DFT results

Ta2NiIrPt2Zn2 (C222) by DFT (r2SCAN) -> density 16.09 g/cm3, average nearest-neighbor distance 2.698 angstrom, unit cell dimension a 5.625 angstrom, cell parameter along the b axis 7.388 angstrom, c lattice constant 5.630 angstrom, mean separation ⟨d⟩ between iridium and its 12 closest neighbors 2.755 angstrom
SnFeMn2 (F-43m) by DFT (r2SCAN) -> density 7.883 g/cm3, average nearest-neighbor distance 2.690 angstrom, unit cell dimension a 6.211 angstrom, average Sn-site bond length (8 nearest neighbors) 2.690 angstrom
CuAuK2S2 (C2/m) by DFT (r2SCAN) -> density 3.855 g/cm3, average nearest-neighbor distance 2.521 angstrom, unit cell dimension a 14.31 angstrom, cell parameter along the b axis 4.697 angstrom, c lattice constant 5.163 angstrom, β (conventional cell) 91.15 deg
Hg8S5Te3 (P3m1) by DFT (r2SCAN) -> density 7.581 g/cm3, average nearest-neighbor distance 2.645 angstrom, unit cell dimension a 4.361 angstrom, c lattice constant 28.56 angstrom, average Hg-site bond length (4 nearest neighbors) 2.679 angstrom
PtNb2S4Se2 (P3m1) by r2SCAN+D3(BJ) -> density 6.071 g/cm3, average nearest-neighbor distance 2.476 angstrom, unit cell dimension a 3.477 angstrom, c lattice constant 17.43 angstrom, average Nb-site bond length (6 nearest neighbors) 2.520 angstrom
CaLiBr3 (R3c) by DFT (r2SCAN) -> density 3.399 g/cm3, average nearest-neighbor distance 2.719 angstrom, unit cell dimension a 7.071 angstrom, c lattice constant 19.41 angstrom, mean separation ⟨d⟩ between bromine and its 4 closest neighbors 2.847 angstrom
Co2RhAl (P4/mmm) by DFT (r2SCAN) -> density 8.241 g/cm3, average nearest-neighbor distance 2.537 angstrom, unit cell dimension a 3.588 angstrom, c lattice constant 3.877 angstrom, average Co-site bond length (12 nearest neighbors) 2.607 angstrom
Sc4Ba3O9 (R-3m) by DFT (r2SCAN) -> density 5.303 g/cm3, average nearest-neighbor distance 2.193 angstrom, unit cell dimension a 5.789 angstrom, c lattice constant 23.82 angstrom, average Sc-site bond length (6 nearest neighbors) 2.130 angstrom
PtPdAs4 (P21/c) by DFT-PBEsol -> density 9.315 g/cm3, average nearest-neighbor distance 2.453 angstrom, unit cell dimension a 5.985 angstrom, cell parameter along the b axis 5.985 angstrom, c lattice constant 5.984 angstrom, β (conventional cell) 90.12 deg
Al5NP4 (R3m) by DFT (r2SCAN) -> density 2.462 g/cm3, average nearest-neighbor distance 2.223 angstrom, unit cell dimension a 3.728 angstrom, c lattice constant 45.88 angstrom, first-shell ⟨d⟩ at the Al site 2.283 angstrom
WMoO5 (Amm2) by DFT (r2SCAN) -> density 6.512 g/cm3, average nearest-neighbor distance 1.892 angstrom, unit cell dimension a 3.781 angstrom, cell parameter along the b axis 3.737 angstrom, c lattice constant 12.99 angstrom, average Mo-site bond length (6 nearest neighbors) 1.974 angstrom
Rb2InAlS4 (P2/m) by DFT (r2SCAN) -> density 3.880 g/cm3, average nearest-neighbor distance 2.708 angstrom, unit cell dimension a 6.576 angstrom, cell parameter along the b axis 3.790 angstrom, c lattice constant 7.879 angstrom, β (conventional cell) 106.0 deg
LaRhGe3 (I4mm) by DFT (r2SCAN) -> density 7.690 g/cm3, average nearest-neighbor distance 2.590 angstrom, unit cell dimension a 4.435 angstrom, c lattice constant 10.09 angstrom, average Rh-site bond length (5 nearest neighbors) 2.440 angstrom; vs experiment: a = 4.423 Å (single crystal, 300 K, single-crystal X-ray diffraction)
AgAlSnTe3S (P1) by DFT (r2SCAN) -> density 5.023 g/cm3, average nearest-neighbor distance 2.499 angstrom, unit cell dimension a 6.156 angstrom, cell parameter along the b axis 6.289 angstrom, c lattice constant 7.104 angstrom, mean separation ⟨d⟩ between tellurium and its 3 closest neighbors 2.740 angstrom
Mg2Zn3Te5 (I-4m2) by DFT (r2SCAN) -> density 4.788 g/cm3, average nearest-neighbor distance 2.688 angstrom, unit cell dimension a 4.408 angstrom, c lattice constant 31.50 angstrom, average Te-site bond length (4 nearest neighbors) 2.710 angstrom
ZrMg2SO3 (Cm) by DFT (r2SCAN) -> density 3.495 g/cm3, average nearest-neighbor distance 2.048 angstrom, unit cell dimension a 11.97 angstrom, cell parameter along the b axis 3.387 angstrom, c lattice constant 5.217 angstrom, β (conventional cell) 98.92 deg
HfTaW2Mo4 (P4/mmm) by DFT (r2SCAN) -> density 14.04 g/cm3, average nearest-neighbor distance 2.767 angstrom, unit cell dimension a 4.526 angstrom, c lattice constant 6.411 angstrom, average Hf-site bond length (8 nearest neighbors) 2.786 angstrom
Ru2Nb2TiN5 (P3m1) by DFT (r2SCAN) -> density 8.008 g/cm3, average nearest-neighbor distance 2.104 angstrom, unit cell dimension a 2.940 angstrom, c lattice constant 14.01 angstrom, average Ru-site bond length (6 nearest neighbors) 2.270 angstrom
Cd4Al2PNO4 (Cm) by DFT (r2SCAN) -> density 5.527 g/cm3, average nearest-neighbor distance 1.987 angstrom, unit cell dimension a 6.186 angstrom, cell parameter along the b axis 10.16 angstrom, c lattice constant 5.865 angstrom, β (conventional cell) 93.21 deg
AlCu4 (Cmmm) by DFT (r2SCAN) -> density 6.881 g/cm3, average nearest-neighbor distance 2.430 angstrom, unit cell dimension a 4.056 angstrom, cell parameter along the b axis 8.193 angstrom, c lattice constant 4.084 angstrom, average Cu-site bond length (11 nearest neighbors) 2.631 angstrom
VHfSe2Te2 (P2/m) by r2SCAN+D3(BJ) -> density 6.980 g/cm3, average nearest-neighbor distance 2.649 angstrom, unit cell dimension a 6.439 angstrom, cell parameter along the b axis 3.662 angstrom, c lattice constant 6.489 angstrom, β (conventional cell) 92.44 deg
CuCo (Amm2) by DFT-PBEsol (remark: doubtful) -> density 9.362 g/cm3, average nearest-neighbor distance 2.453 angstrom, average Cu-site bond length (12 nearest neighbors) 2.489 angstrom
Zn2Fe2OS3 (C222) by DFT-PBEsol -> density 4.698 g/cm3, average nearest-neighbor distance 2.120 angstrom, unit cell dimension a 4.953 angstrom, cell parameter along the b axis 4.987 angstrom, c lattice constant 10.15 angstrom, average S-site bond length (4 nearest neighbors) 2.224 angstrom
zircon-type VYO4 by DFT (r2SCAN) -> density 4.229 g/cm3, average nearest-neighbor distance 1.810 angstrom, unit cell dimension a 7.131 angstrom, c lattice constant 6.296 angstrom, mean separation ⟨d⟩ between vanadium and its 4 closest neighbors 1.711 angstrom; vs experiment: density 4.21 g/cm³ (zircon), a = 7.116, c = 6.287 Å (powder XRD)
Na8Se3S (Pm-3m) by DFT-PBEsol -> density 2.507 g/cm3, average nearest-neighbor distance 2.869 angstrom, unit cell dimension a 6.694 angstrom, mean separation ⟨d⟩ between sulfur and its 8 closest neighbors 2.855 angstrom, mean separation ⟨d⟩ between selenium and its 8 closest neighbors 2.914 angstrom
Sc2Au3Zn (P-3m1) by DFT (r2SCAN) -> density 11.38 g/cm3, average nearest-neighbor distance 2.791 angstrom, unit cell dimension a 4.696 angstrom, c lattice constant 5.702 angstrom, average Au-site bond length (8 nearest neighbors) 2.878 angstrom
GaW2P (P4mm) by DFT (r2SCAN) -> density 13.28 g/cm3, average nearest-neighbor distance 2.574 angstrom, unit cell dimension a 3.150 angstrom, c lattice constant 5.906 angstrom, average Ga-site bond length (9 nearest neighbors) 2.716 angstrom
cubic perovskite SrSiO3, +1.5% strain applied along the [110] axis by DFT (r2SCAN) -> density 5.484 g/cm3, average nearest-neighbor distance 1.984 angstrom, minimum distance from Sr to its nearest neighbors 2.591 angstrom, maximum first-shell bond length around strontium 2.629 angstrom, strain averaged over the two transverse directions -0.292 %; vs experiment: unstrained SrSiO3 (hexagonal SrSiO3): density 3.65 g/cm³ (single crystal)
Sn3S5Te (P31m) by rVV10 -> density 4.672 g/cm3, average nearest-neighbor distance 2.644 angstrom, unit cell dimension a 6.626 angstrom, c lattice constant 6.020 angstrom, average Sn-site bond length (6 nearest neighbors) 2.695 angstrom
Ga2Zn2Ca2Sr (R-3m) by DFT (r2SCAN) -> density 4.062 g/cm3, average nearest-neighbor distance 2.845 angstrom, unit cell dimension a 4.530 angstrom, c lattice constant 30.22 angstrom, average Ca-site bond length (10 nearest neighbors) 3.280 angstrom
In6AuCu2Pd3 (R-3) by DFT (r2SCAN) -> density 9.135 g/cm3, average nearest-neighbor distance 2.665 angstrom, unit cell dimension a 7.266 angstrom, c lattice constant 15.89 angstrom, mean separation ⟨d⟩ between gold and its 8 closest neighbors 2.784 angstrom, mean separation ⟨d⟩ between copper and its 8 closest neighbors 2.708 angstrom
Ga2TeSe2 (Cm) by r2SCAN+D3(BJ) -> density 5.190 g/cm3, average nearest-neighbor distance 2.459 angstrom, unit cell dimension a 13.80 angstrom, cell parameter along the b axis 3.803 angstrom, c lattice constant 10.47 angstrom, β (conventional cell) 98.13 deg